Computed values

According to DFT-r2SCAN, WMoPd4 in P4/mmm has a lattice parameter a of 2.745 Å, a unit cell dimension c of 11.94 Å, a density ρ of 13.03 g/cm3, a mean NN distance of 2.745 Å and a shortest interatomic distance of 2.745 Å. According to PET-OMat-S (machine-learned potential), the (311) face of purple plague (AuAl2) (slab thickness = 12.7 Å) has a surface formation energy of 1.3 J/m2. At the r2SCAN-L level, a K dopant on a Eu site in EuPt4In in F-43m (1-in-4 replacement) shows a N(E) within ~0.4 eV of EF of 1.222 states/eV per atom, a spin polarization P close to the Fermi level of 69.29 %, a total spin magnetic moment of the cell of 19.89 μ_B and a largest local spin magnetic moment μ_spin of 6.384 μ_B. According to DFT-HSE06, Pd4Ag3Cu in C2/m has a N(E) within ~0.4 eV of EF of 0.311 states/eV per atom. According to r2SCAN+rVV10, Ni4B4ClF19 in C2 (remark: not the ground state) has a largest local spin magnetic moment μ_spin of 1.768 μ_B. At the DFT-HSE06 level, a (10-11)-oriented D019 WIr3 surface (slab thickness = 6.4 Å) (remark: doubtful: it includes the strain energy of another functional's geometry) shows a surface formation energy of 3.6 J/m2. According to r2SCAN+SOC, a (10-10)-oriented Li2IrSi3 surface in P63/mmc (slab thickness = 4.3 Å) (remark: doubtful: it includes the strain energy of another functional's geometry) has a surface formation energy of 1.0 J/m2. According to DFT-r2SCAN, B substituting for C (site 1 of 2) in Ti5V2C3 in R-3m (1 in 12) (remark: doubtful: the cells may differ in a second way, such as a distortion that only some of them made, so their differences needn't come from the stated change) has a N(E) within ~0.4 eV of EF of 0.758 states/eV per atom. In experiments on GdNbO4 (C2/c), the optical gap is 4.93 eV (from a fit that allows for excitons, at an unstated temperature, by diffuse reflectance, on a powder). At the DD-RSH-CAM level, Br substituting for O (3-fold site) in GdNbO4 in C2/c (1 in 16) shows a calculated maximum gap around the Fermi energy of 3.221 eV, a calculated electronic gap between occupied and empty levels of 2.285 eV, a total spin magnetic moment of the cell of 27 μ_B and a largest local spin magnetic moment μ_spin of 6.990 μ_B. According to DFT-PBEsol, a (001)-oriented Ca2Pd2Au3 surface in C2/m (slab thickness = 6.4 Å) has a surface formation energy of 1.3 J/m2. According to SOGGA, a (110)-oriented NiAs-type IrSn surface (slab thickness = 10.4 Å) has an electron work function of 4.4 eV. At the r2SCAN+rVV10 level, a Ge dopant on a Si site in Co2AlSi2 in P-3m1 (1-in-18 replacement) shows a N(E) within ~0.4 eV of EF of 0.322 states/eV per atom. At the DFT-r2SCAN level, HfZrTi2Te6 in Pm shows a formation energy from the elements of -0.9 eV atom⁻¹. At the DFT-HSE06 level, a (010)-oriented InMnF3 surface in Ama2 (slab thickness = 13.5 Å) (remark: not the ground state) shows a CBM depth below vacuum of 2.3 eV. At the DFT-HSE06 level, a (10-10)-oriented Hf4CN3 surface in P-3m1 (slab thickness = 10.9 Å) shows an electron work function of 3.4 eV. At the r2SCAN+D3(BJ) level, Pt5S2Se6Te2 in P1 shows a N(E) within ~0.4 eV of EF of 0.233 states/eV per atom.